{"formula": "Hf4TiS4Se6", "sg": "#156", "xc": "HSE06+D3(BJ)", "calculated largest energy gap near the Fermi level [eV]": 0.563, "calculated energy separation between the highest filled and lowest empty states [eV]": 0.563}
{"formula": "Zn6SSe2Te3", "sg": "#6", "xc": "DFT (r2SCAN)", "calculated largest energy gap near the Fermi level [eV]": 1.502, "calculated energy separation between the highest filled and lowest empty states [eV]": 1.502}
{"formula": "K2Y4Cu4Se9", "sg": "C2/m", "case": "neutral Se vacancy (site 2 of 5), 38-atom cell", "xc": "hybrid DFT (HSE06)", "calculated largest energy gap near the Fermi level [eV]": 1.599, "calculated energy separation between the highest filled and lowest empty states [eV]": 1.599}
{"formula": "Bi3SbO7", "sg": "#2", "case": "Mg dopant on a Bi site (6-fold site), 1-in-12 replacement", "xc": "hybrid DFT (HSE06)", "calculated largest energy gap near the Fermi level [eV]": 2.584, "calculated energy separation between the highest filled and lowest empty states [eV]": 0.987, "M_tot per cell [Bohr magnetons]": 1, "max. atomic spin moment ms [Bohr magnetons]": 0.162, "experiment": "undoped Bi3SbO7 (P-1): band gap = 2.71 eV (powder, UV-vis diffuse reflectance)"}
{"formula": "InAl6N7", "sg": "#44", "case": "Mg dopant on an Al site (site 2 of 3), 8.33% Mg substitution", "xc": "DD-r2SCANH", "calculated largest energy gap near the Fermi level [eV]": 2.904, "calculated energy separation between the highest filled and lowest empty states [eV]": 0.000, "M_tot per cell [Bohr magnetons]": 1, "max. atomic spin moment ms [Bohr magnetons]": 0.326}
{"formula": "Sn3Ge5Si4", "sg": "#8", "case": "C dopant on a Ge site (site 5 of 5), 1-in-15 replacement", "xc": "hybrid DFT (HSE06)", "calculated largest energy gap near the Fermi level [eV]": 0.205, "calculated energy separation between the highest filled and lowest empty states [eV]": 0.205}
{"formula": "Mg2Ag4Ga2OF13", "sg": "#6", "case": "middle impurity pair", "xc": "r2SCAN+rVV10", "calculated largest energy gap near the Fermi level [eV]": 1.417, "calculated energy separation between the highest filled and lowest empty states [eV]": 0.172}
{"formula": "CsMg4As3", "sg": "#123", "case": "Ge dopant on an As site (8-fold site), 1-in-12 replacement", "xc": "AM05", "calculated largest energy gap near the Fermi level [eV]": 1.204, "calculated energy separation between the highest filled and lowest empty states [eV]": 0.000}